compound  symmetry  functional  volume [Å³/atom]  lab value
MgMnTe<sub>2</sub>  P-4m2, no. 115  r2SCAN+rVV10  32.1  -
Ti3NbIr2  P4/mmm  r²SCAN  15.6  -
PbDyCuSe<sub>3</sub>  Pnma, no. 62  r²SCAN  24.3  -
Hf<sub>5</sub>N<sub>4</sub>  I4/m, no. 87  r²SCAN  12.8  -
Hf<sub>3</sub>Cu<sub>4</sub>  I4/mmm, no. 139  r²SCAN  15.8  -
Mg<sub>3</sub>In<sub>2</sub>O<sub>6</sub>  Pmc2<sub>1</sub>, no. 26  r²SCAN  10.9  -
Ba8MnNb7O28  Cm  r²SCAN  20.1  -
Ca<sub>3</sub>Pd<sub>2</sub>Pb<sub>2</sub>  Pbcm, no. 57  r²SCAN  25.6  -
In4(P2S6)3  P21/c  r2SCAN+rVV10  22.5  volume 22.39 Å³/atom (diffraction)
stannite Cu<sub>2</sub>MgSnS<sub>4</sub>  -  r²SCAN  20.6  -
rock salt GeTe  -  vdW-DF3-opt2  26.6  volume 26.81 Å³/atom (diffraction)
Sr2Ni2Cu15  R-3m  r²SCAN  13.9  -